Computed values

Crystal	Symmetry	System	experiment	Method	Cell volume per atom [Å3/atom]
CBrN	Pmmn, orthorhombic	-	-	PBEsol+D3(BJ)	20.5
ordered Ba<sub>0.5</sub>Sr<sub>0.5</sub>Te	P4/mmm, tetragonal	-	-	PET-OMAD-S (machine-learned potential)	39.2
In<sub>5</sub>N<sub>2</sub>PAs<sub>2</sub>	R3m, rhombohedral	-	-	PET-OMAD-S (machine-learned potential)	22.1
BaSrScAsO<sub>6</sub>	F-43m, cubic	-	-	MACE-MPA-0 (machine-learned potential)	12.8
Mg2Si	Fm-3m	+2% biaxial strain in the (001) plane	unstrained Mg2Si (Fm-3m): volume = 21.22 Å³/atom (diffraction)	LDA	21.1
In<sub>4</sub>Al<sub>2</sub>As<sub>3</sub>Sb<sub>3</sub>	P3m1, trigonal	-	-	HISS	29.3
SnPtS<sub>4</sub>	Imma, orthorhombic	-	-	LDA	21.1
Hf<sub>2</sub>ZrSnSe<sub>2</sub>S<sub>6</sub>	Cm, monoclinic	-	-	rVV10	24.0
titanium(IV) selenide	Pbca, orthorhombic	-	TiSe2 (P-3m1): volume = 21.60 Å³/atom (diffraction)	HSE06	20.0
Be4TeSe3	Amm2	-	-	GFN1-xTB (tight binding)	19.1
CuTi2P3	P-4m2	-	-	r²SCAN	14.5
MoSi<sub>5</sub>C<sub>6</sub>	P3m1, trigonal	-	-	GFN1-xTB (tight binding)	11.7